DFT results

| Formula | Symmetry | System | Theory | Theoretical VBM–CBM gap [eV] | measured |
|---|---|---|---|---|---|
| SrAu₂SnSe₄(0 1 0) | No. 23 | 11.8 Å thin film | HSE12s | 1.46 | - |
| ScAl₂(10-10) | No. 194 | 4.6 Å thin film | MVS | 0.00 | bulk ScAl2 (C15 (Cu2Mg type), Fd-3m): band gap = 0 eV (a metal, no gap) |
| MgIr8 | - | (110) film, about 12 Å thick ({100} on the underlying cubic axes), with Co for the outermost Ir | hybrid DFT (HSE06) | 0.00 | - |
| rock salt strontium sulfide(1 1 0) | - | 6.3 Å thin film | DFT (r2SCAN) | 1.80 | bulk SrS (Fm-3m): band gap = 4.1 eV |
| SrCaInN(0 0 1) | No. 63 | 14.8 Å thin film | hybrid DFT (HSE06) | 0.00 | - |
| BaAg₂VS₄(0 1 0) | No. 23 | 3.5 Å thin film | LDA+SOC | 0.00 | - |
| TaPt₂Ni | No. 22 | - | hybrid DFT (HSE06) | 0.00 | - |
| NbVS₅ | No. 11 | freestanding sheet, 1L | rVV10 | 0.00 | - |
| Mg₂Y | No. 141 | - | hybrid DFT (HSE06) | 0.00 | - |
| HfTa₅Mo₄(1 0 1) | No. 123 | 9.5 Å thin film | hybrid DFT (HSE06) | 0.00 | - |
| CaMnF6 | C2/m | (010) surface, 11.4 Å film | hybrid DFT (HSE06) | 4.19 | - |
| PdNi₃ | No. 12 | - | hybrid DFT (HSE06) | 0.00 | - |
| RhPdZnGa(1 1 0) | No. 99 | 12.9 Å thin film | HSE12 | 0.00 | - |
| La₃Co(0 0 1) | No. 62 | 9.7 Å thin film | DFT (PBEsol) | 0.00 | bulk La3Co (D0_11, Pnma): band gap = 0 eV (a metal, no gap) |
| B2 ScCo(1 1 0) | - | 6.5 Å thin film | HSE03 | 0.00 | bulk ScCo (CsCl type, Pm-3m): band gap = 0 eV (a metal, no gap) |
| ZnHfN₂(1 1 0) | No. 122 | 5.0 Å thin film | hybrid DFT (HSE06) | 2.01 | - |
| Nb₅In₂(1 0 0) | No. 12 | 14.9 Å thin film | hybrid DFT (HSE06) | 0.00 | - |
| Ni₃CuAl₂(1 0 0) | No. 65 | 3.5 Å thin film | hybrid DFT (HSE06) | 0.00 | - |
| Ba₃Cu₂O₅(0 1 0) | No. 71 | 4.0 Å thin film | HSE12s+SOC | 0.38 | - |
| Pd₃Te₂(0 1 0) | No. 72 | 21.9 Å thin film | DFT (r2SCAN) | 0.00 | - |
| Pb2GeBr6 | P-31m | - | hybrid DFT (HSE06) | 3.04 | - |
| Pd₅SnTe₂ | No. 139 | freestanding sheet, 1L | r2SCAN+D3(BJ)-ATM+SOC | 0.00 | - |
| Zr₂TiO₆(1 0 0) | No. 136 | 4.8 Å thin film | r2SCAN+D3(BJ)-ATM | 4.23 | - |
| CsPdO₆I | No. 149 | - | hybrid DFT (HSE06) | 3.37 | - |
| WMoS2Te2 | Pm | sheet, 2 layers | rVV10 | 0.67 | - |
| CoNiAl₆(11-20) | No. 160 | 6.9 Å thin film | r2SCAN+rVV10 | 0.00 | - |
| Li4YLu3Pt4Ge4 | P-43m | - | ωB97X | 4.53 | - |
| SnGeTe | No. 11 | - | hybrid DFT (HSE06) | 0.00 | - |
| Sc₂InN₃(0 1 0) | No. 15 | 9.6 Å thin film | hybrid DFT (HSE06) | 1.45 | - |
| Sr₄Pt₂Pd | No. 166 | - | vdW-DF-C09 | 0.00 | - |
| BaIr₂As₂ | No. 139 | - | hybrid DFT (HSE06) | 0.00 | - |
| CsUTiTe5 | Pmma | - | MVS | 0.00 | - |